First-principles data

With the RPA on the spins' coupling (on r2SCAN+U's orbitals), we obtain for VB2F8 (C2/m) (remark: too small to rank the orders) a RPA ferromagnetic stabilization energy of 0.0 meV per magnetic atom.
Calculations on AgY3 (Pnma) with r2SCAN meta-GGA yield a G of 22 GPa and an E of 58 GPa.
Calculations on an AuCaSb(11-24) slab (P63/mmc) with r2SCAN+rVV10 yield a surface formation energy of 0.77 J/m².
Calculations on RuLu3 (Pnma) with r2SCAN+DMFT at 600 K with a fixed double counting yield a magnetic-ion contribution to the states at the poorer edge of the DMFT gap (0 if there is no gap or a wide band sets it) of 0.00 %.
With OFR2, we obtain for Fe3Al (Fm-3m) a ΔEf of -0.17 eV per atom. When it is measured, the formation enthalpy is -78 kJ/mol (assessed experimental data).
With HSE06 hybrid DFT, we obtain for inverse perovskite BaLiF3 a calculated energy band gap of 8.75 eV. Measurements on BaLiF3 (Pm-3m) find a band gap of 9.8 eV.
With r2SCAN meta-GGA, we obtain for Al2IrCr2B2 (Cmmm) a ΔEf of -0.60 eV per atom.
With DFT (PBEsol), we obtain for a Ti3GeN2(10-11) slab (P63/mmc) a surface formation energy of 1.86 J/m².